Simulation summary

InGaPAs (#115), -3.6% (110) biaxial strain, out-of-plane dimension fixed; PBE (remark: without LO-TO splitting); highest optical phonon frequency at Γ: 354 cm^-1
beta-PbO2 (P42/mnm), -1% uniaxial strain along [001]; SevenNet-l3i5 (machine-learned potential) (remark: without LO-TO splitting); highest optical phonon frequency at Γ: 560 cm^-1; vs expt.: unstrained PbO2 (P42/mnm): highest zone-centre phonon = 653 cm⁻¹ (Raman)
TaNb2PO10 (Pm); PET-OMat-S (machine-learned potential) (remark: without LO-TO splitting); highest optical phonon frequency at Γ: 1032 cm^-1
Cd2SSe (#156), +0.5% [0001] uniaxial strain; Stillinger-Weber (force field) (remark: without LO-TO splitting); highest optical phonon frequency at Γ: 362 cm^-1
InGaAs2 (#156), under biaxial strain of -0.8% in the (0001) plane; MACE-MPA-0 (machine-learned potential) (remark: without LO-TO splitting); highest optical phonon frequency at Γ: 240 cm^-1
ZrSiC2 (#186); PET-OMat-S+D3(BJ) (machine-learned potential) (remark: without LO-TO splitting); highest optical phonon frequency at Γ: 829 cm^-1
In2GaAlO6 (#146); SevenNet-l3i5 (machine-learned potential) (remark: without LO-TO splitting); highest optical phonon frequency at Γ: 638 cm^-1
Ga5AlAs6 (#146); GFN1-xTB (tight binding) (remark: without LO-TO splitting); highest optical phonon frequency at Γ: 314 cm^-1
HfWO5 (Pmn21); PBE (remark: without LO-TO splitting); highest optical phonon frequency at Γ: 950 cm^-1
Ge3Si2 (#160); GFN1-xTB (tight binding) (remark: without LO-TO splitting); highest optical phonon frequency at Γ: 381 cm^-1
TiCo2Al2 (#139); PBE (remark: without LO-TO splitting); highest optical phonon frequency at Γ: 321 cm^-1
LaYAl2O6 (#155); LDA (remark: without LO-TO splitting); highest optical phonon frequency at Γ: 777 cm^-1
HgTe (P3221), +2% biaxial strain in the (0001) plane; PBEsol (remark: without LO-TO splitting); highest optical phonon frequency at Γ: 169 cm^-1; vs expt.: HgTe (zinc blende, F-43m): highest zone-centre phonon = 116 cm⁻¹ (film, 1.5 K, resonant Raman scattering)
CaMg2As2 (#164); PBEsol (remark: without LO-TO splitting); highest optical phonon frequency at Γ: 278 cm^-1
Sc2AlN3 (P-3m1), +1% uniaxial strain along [1-100]; PBEsol (remark: without LO-TO splitting); highest optical phonon frequency at Γ: 694 cm^-1
Ga4PAsSb2 (Ama2); MACE-MPA-0 (machine-learned potential) (remark: without LO-TO splitting); highest optical phonon frequency at Γ: 342 cm^-1
PtS (P42/mmc); r²SCAN (remark: without LO-TO splitting); highest optical phonon frequency at Γ: 474 cm^-1
C11b Cr2Al (I4/mmm); LDA (remark: without LO-TO splitting); highest optical phonon frequency at Γ: 403 cm^-1
HfTiS4 (#115); PET-OMat-S (machine-learned potential) (remark: without LO-TO splitting); highest optical phonon frequency at Γ: 383 cm^-1
HgMnTe2 (#164); PET-OMat-S (machine-learned potential) (remark: without LO-TO splitting); highest optical phonon frequency at Γ: 246 cm^-1
Ga4Al2P3N3 (#6); PET-OMat-S (machine-learned potential) (remark: without LO-TO splitting); highest optical phonon frequency at Γ: 660 cm^-1
Na6MnO4 (P63mc); PET-OMat-S (machine-learned potential) (remark: without LO-TO splitting); highest optical phonon frequency at Γ: 498 cm^-1
zinc-blende SiGe (F-43m), at 1 GPa; GFN1-xTB (tight binding) (remark: without LO-TO splitting); highest optical phonon frequency at Γ: 340 cm^-1; vs expt.: Si0.5Ge0.5 (diamond-type random alloy, Fd-3m): highest zone-centre phonon = 490 cm⁻¹ (film, 300 K, Raman scattering)
germanium (Ge); SevenNet-0 (machine-learned potential) (remark: without LO-TO splitting); highest optical phonon frequency at Γ: 200 cm^-1; vs expt.: highest zone-centre phonon = 300.5 cm⁻¹ (diamond cubic, 300 K, micro-Raman spectroscopy)